First-principles data

Formula & Symmetry & Case & lab value & Theory & Remark & Result \\
\hline
TaTi3Si4 & Pmmm & - & - & DFT (PBEsol) & - & average volume per atom 14 Å³ per atom \\
Co2Ru3Si10 & I4/mmm & - & - & SevenNet-l3i5 (machine-learned potential) & doubtful: it relaxed to a cell whose proportions differ from the given one's by over 8% & C11 137.4 GPa; C12 175.9 GPa; C13 173.6 GPa; C33 282.8 GPa; C44 95.86 GPa \\
ZnSnO3 & R32 & +1.2% biaxial strain in the (0001) plane & - & DFT (PBE) & - & cell parameter a 5.410 Å; c lattice constant 14.29 Å; crystallographic density D_x 6.386 g/cm³; avg. NN distance r_NN 2.068 Å; shortest center-to-vertex distance in the Zn coordination polyhedron 2.066 Å; first-shell Zn bond distance (max.) 2.066 Å \\
NbAs & Fm-3m & - & NbAs (I41md): band gap 0 eV (a metal, no gap) & AM05 & - & computed E_gap 0.0 eV \\
In4SbAs3 & P-43m & +2.25% shear strain between [110] and [001] & - & DFT (PBE) & - & computed E_gap 0.0 eV \\
TiNb3Ru4 & P4/mmm & -3.6% biaxial strain in the (001) plane, other dimensions held & - & DFT (r2SCAN) & - & computed E_gap 0.0 eV \\
rock-salt LiCl & Fm-3m & - & density 2.05 g/cm³ (initial density of shock specimen), a = 5.14 Å (NaCl structure, 298 K) & DFT (r2SCAN) & - & crystallographic density D_x 2.133 g/cm³; avg. NN distance r_NN 2.546 Å; cell parameter a 5.092 Å; mean Li-site bond distance (CN = 6) 2.546 Å \\
Nb2C & P-3m1 & +2.4% biaxial strain in the (0001) plane, other dimensions held & - & DFT (PBEsol) & - & lowest optical phonon frequency at Γ (imaginary shown as negative) 146.9 cm-1 \\
WSSe & - & sheet, +4% uniaxial strain along a shortest lattice vector & - & DFT (r2SCAN) & - & computed minimum direct band gap 1.560 eV \\
LuNbO4 & P-4m2 & - & - & SCAN & doubtful & electron effective mass 0.67 mₑ \\
Ni2CuPb & P3m1 & - & - & DFT (LDA) & - & D(E) averaged from about 0.4 eV below to about 0.4 eV above E_F 0.657 states/eV per atom \\
cubic CsHgCl3 & - & - & - & DFT (PBE) & - & D(E) averaged from about 0.2 eV below to about 0.2 eV above E_F 0.081 states/eV per atom \\
RuNi3Si8 & C2/m & at 4.5 GPa & - & revTPSS & - & average volume per atom 13 Å³ per atom \\
Zn2SnGeN4 & Pc & - & - & DFT (PBE) & - & cell parameter a 5.393 Å; b-axis length 5.713 Å; c lattice constant 8.549 Å; crystallographic density D_x 6.138 g/cm³; avg. NN distance r_NN 1.951 Å; β (conventional cell) 129.0 ° \\
GaTe & R3m & on the lattice of GaSe & - & PBE+D3(BJ) & - & avg. NN distance r_NN 2.467 Å; mean Te-site bond distance (CN = 3) 2.577 Å \\
TiSiO4 & Cmmm & +2.4% uniaxial strain along [100] & - & MACE-MPA-0 (machine-learned potential) & - & average volume per atom 9 Å³ per atom \\
Ge2SSe & - & sheet, +2% biaxial strain in its plane & - & DFT (PBE) & doubtful: it relaxed to a cell whose proportions differ from the given one's by over 8% & EA 3.6 eV \\
NiCrO4 & Cmcm & +0.8% biaxial strain in the (001) plane & unstrained NiCrO4 (Cmcm): volume 11.51 Å³/atom (diffraction) & DFT (LDA) & - & average volume per atom 11 Å³ per atom \\
B2 TiRu & - & +3.6% biaxial strain in the (111) plane & - & MACE-MPA-0 (machine-learned potential) & - & lowest optical phonon frequency at Γ (imaginary shown as negative) 176.0 cm-1 \\
WSeTe & R3m & - & - & PBE+D3(BJ) & - & crystallographic density D_x 9.793 g/cm³; avg. NN distance r_NN 2.603 Å; cell parameter a 3.395 Å; c lattice constant 19.90 Å; mean W-site bond distance (CN = 6) 2.631 Å \\
TiSi3C4 & P3m1 & +0.8% biaxial strain in the (0001) plane & - & PET-MAD-S 1.6+D3(BJ) (machine-learned potential) & - & average volume per atom 11 Å³ per atom \\
Na2Li6CrO6 & P63cm & - & - & DFT (r2SCAN) & - & magnetization M 0.1 μB/atom \\
BaAl4 & I4/mmm & - & - & PET-OMat-S (machine-learned potential) & - & lowest optical phonon frequency at Γ (imaginary shown as negative) 78.84 cm-1 \\
Zr3Si3N8 & P-6 & -0.8% biaxial strain in the (0001) plane & - & vdW-DF-cx & - & computed E_gap 2.0 eV \\